DFT results

According to rMS-RPBEl, LaInN [P4/nmm] has a calculated band gap of 0.00 eV. According to DFT-PBEsol, RuPt4 [I4/m] has a lowest optical phonon at the zone centre (negative if imaginary) of 115.0 cm⁻¹. At the DFT-PBEsol level, AuCu2AsTe4 [I-42m] shows a bulk modulus of 60 GPa. According to DD-r2SCANH, wurtzite beryllia (at 6 GPa) has a calculated smallest direct gap of 11.82 eV. As measured, BeO (wurtzite, P63mc) at ambient pressure has a band gap of 10.6 eV. According to optB88-vdW, Hf3TiO8 [Immm] (on the lattice of Hf3SiO8) has a calculated band gap of 2.67 eV. At the DFT-PBEsol level, In2PAs [P3m1] (remark: without LO-TO splitting) shows a highest zone-center phonon frequency of 302 cm⁻¹. At the DFT-HSE06 level, Zr8SnGe3 [I4mm] shows a density of states within about 0.4 eV of the Fermi level of 0.594 states/eV per atom and an energy of mixing from Zr2Ge and Zr2Sn in the P4/nmm structure of 17.68 meV/atom. According to r2SCAN+SOC, In2CuGa3O6 [C2/m] (-1.5% biaxial strain in the (001) plane) has a calculated band gap of 0.00 eV. At the DFT-r2SCAN level, MgHfRuRh [F-43m] shows a resistivity at 300 K of 8.2 μΩ cm. According to DFT-r2SCAN, SrAgPdSi2 [I-4m2] has a resistivity times mean free path, ρλ (along c) of 9.803 10⁻¹⁶ Ω m². At the DFT-HSE06 level, Zn2HfO4 [C2/m] shows a calculated band gap of 4.55 eV. At the PET-OMat-S (machine-learned potential) level, B2 cobalt monosilicide (-1.5% biaxial strain in the (001) plane) shows a volume of 10.8 Å³ per atom. At the Stillinger-Weber (force field) level, Zn8Se5Te3 [P3m1] shows a shear modulus (Hill average) of 31.40 GPa, a Young's modulus (Hill average) of 82.77 GPa, an elastic constant C11 of 139.6 GPa, an elastic constant C12 of 65.09 GPa, an elastic constant C13 of 45.82 GPa and an elastic constant C33 of 103.4 GPa. At the DFT-r2SCAN level, MgZnSn2O6 [Imm2] shows a volume of 16.6 Å³ per atom. At the RPA@PBEsol level, CrFeCoSi [F-43m] (remark: doubtful: it includes the strain energy of another functional's geometry) shows a formation energy of -0.20 eV per atom. According to MS-B86bl, TiMnSn2O8 [Immm] (remark: doubtful: it includes the strain energy of another functional's geometry) has a formation energy of -1.89 eV per atom.